Calculated properties

## TaNbV$_2$Cr$_2$ (space group Imm2, no. 44), 1/1 superlattice
revTPSS results
remark: doubtful: it includes the strain energy of another functional's geometry
formation energy from the elements: -0.1 eV/atom

## InSnBi (space group P3m1)
HSE06 results
remark: doubtful: it includes the strain energy of another functional's geometry
formation energy from the elements: 0.1 eV/atom

## Sc$_3$BiSe$_2$ (space group Immm, no. 71)
r2SCAN results
formation energy from the elements: -1.4 eV/atom

## Hf$_2$Au$_2$InGa (space group R3m, no. 160), 2/2 superlattice
PET-MAD-S 1.6 (machine-learned potential) results
formation energy from the elements: -0.5 eV/atom

## La2Rh2B2CN (space group P4mm), 1 + 1 superlattice
PET-OMAD-S (machine-learned potential) results
formation energy from the elements: -0.7 eV/atom

## WIrCo$_2$ (space group Amm2, no. 38)
PBEsol results
formation energy from the elements: -0.2 eV/atom

## V$_2$Ru$_4$ZnSi (space group P4/nmm, no. 129), 2/2 superlattice
TM results
remark: doubtful: it includes the strain energy of another functional's geometry
formation energy from the elements: -0.5 eV/atom

## LaFe$_2$Sn$_2$ (space group I4/mmm, no. 139)
SevenNet-l3i5 (machine-learned potential) results
formation energy from the elements: -0.2 eV/atom

## Ge$_2$AsP (space group Amm2, no. 38), 3/3 superlattice
HSE06 results
remark: doubtful: it includes the strain energy of another functional's geometry
formation energy from the elements: 0.1 eV/atom

## PtAlIn (space group P4/nmm), 1 + 1 superlattice
HSE06 results
formation energy from the elements: -0.8 eV/atom

## inverse Heusler Fe$_2$CoGa
PBEsol results
formation energy from the elements: -0.2 eV/atom

## Ta$_4$Pt$_4$SiGe$_3$ (space group Pm, no. 6)
BEEF-vdW results
remark: doubtful: it includes the strain energy of another functional's geometry
formation energy from the elements: -0.4 eV/atom

## VWB4 (space group Pmma), 2 + 2 superlattice
PBEsol results
formation energy from the elements: -0.5 eV/atom

## Lu$_2$BiO$_2$ (space group I4/mmm, no. 139)
MACE-MPA-0 (machine-learned potential) results
formation energy from the elements: -2.8 eV/atom

## ZrNiCuAl (space group P-3m1)
r²SCAN+rVV10 results
formation energy from the elements: -0.5 eV/atom

## CoAuCuIn (space group P4$_2$/mmc, no. 131)
HSE06 results
remark: not the ground state; doubtful: it includes the strain energy of another functional's geometry
formation energy from the elements: 0.3 eV/atom

## CaMg2InO (space group P4/mmm)
LAK results
remark: doubtful: it includes the strain energy of another functional's geometry
formation energy from the elements: -1.2 eV/atom

## Rb4CuAgP2 (space group C2/m), 1 + 1 superlattice
PBEsol+D3(BJ) results
remark: doubtful: it includes the strain energy of another functional's geometry
formation energy from the elements: -0.3 eV/atom

## VCoGe$_2$ (space group P4/nmm, no. 129)
r2SCAN results
formation energy from the elements: -0.1 eV/atom

## Ti3Nb3Si2 (space group Pmm2), 1 + 1 superlattice
PBEsol results
formation energy from the elements: -0.4 eV/atom

## Y$_2$PtAl (space group Amm2, no. 38)
r2SCAN results
formation energy from the elements: -0.9 eV/atom

## OsRuAl$_4$ (space group Pmc2$_1$, no. 26), 1/1 superlattice
HSE06 results
formation energy from the elements: -0.7 eV/atom

## Sr$_3$Pb$_3$N$_2$Bi$_2$ (space group P$\bar{6}$m2, no. 187), 1/1 superlattice
r2SCAN results
formation energy from the elements: -0.5 eV/atom

## TaNbS$_4$ (space group P$\bar{3}$m1, no. 164), 1/1 superlattice
RPA@r²SCAN results
formation energy from the elements: -1.2 eV/atom

## Nb$_4$Co$_6$SiGe (space group P$\bar{6}$m2, no. 187), 2/2 superlattice
PBEsol results
formation energy from the elements: -0.5 eV/atom

## TaNbTe$_4$ (space group P3m1, no. 156), 2/2 superlattice
rVV10 results
formation energy from the elements: -0.3 eV/atom

## 3R-molybdenum diselenide
RPA@r²SCAN results
formation energy from the elements: -0.7 eV/atom
experiment: MoSe2 (P63/mmc): formation enthalpy = -234.2 kJ/mol (powder, 298.15 K, fluorine-combustion calorimetry)

## cubic Laves phase TiCr$_2$
PBEsol results
formation energy from the elements: -0.1 eV/atom

## nickel digermanide (space group Fm$\bar{3}$m, no. 225)
r2SCAN results
formation energy from the elements: -0.1 eV/atom

## SnGeSeTe (space group R3m, no. 160)
HSE06 results
formation energy from the elements: -0.2 eV/atom

## Sc$_4$SbAsS$_2$ (space group R$\bar{3}$m, no. 166), 1/1 superlattice
HSE06 results
formation energy from the elements: -1.7 eV/atom

## ReSSe (space group F$\bar{4}$3m, no. 216)
r2SCAN results
formation energy from the elements: -0.6 eV/atom